* silver aluminum sulfide [Pna21], (100) facet, film 13.2 angstroms in thickness: HSE computed smallest direct gap 2.894 eV [observed: bulk AgAlS2 (chalcopyrite, I-42d): band gap 3.13 eV]
* Sr3AsSb [Pmmn]: HSE computed smallest direct gap 1.459 eV
* CaF2 [Fm-3m], (311) surface, 9.8 Å film: SG4 computed smallest direct gap 6.000 eV [observed: bulk CaF2 (Fm-3m): smallest direct gap 12.1 eV (far-UV reflectance)]
* AlSiO3, (10-10) thin film, ~8 Å thick, indexed on the ordered crystal's axes: HSE computed smallest direct gap 5.087 eV
* ordered Mg0.25Cd0.75S0.25Se0.75 [Cm]: r2SCAN+D3(BJ) computed smallest direct gap 1.564 eV
* silver indium selenide [P3m1], (11-20) facet, film 4.3 angstroms in thickness: DFT-LDA computed smallest direct gap 1.857 eV [observed: bulk AgInSe2 (I-42d): band gap 1.18 eV]
* Mg2ZrO4 [C2/m], (010) surface, 8.3 Å film: HISS+SOC computed smallest direct gap 4.059 eV
* ordered W0.5Mo0.5S0.5Te1.5 [P21/m]: mTASK computed smallest direct gap 1.242 eV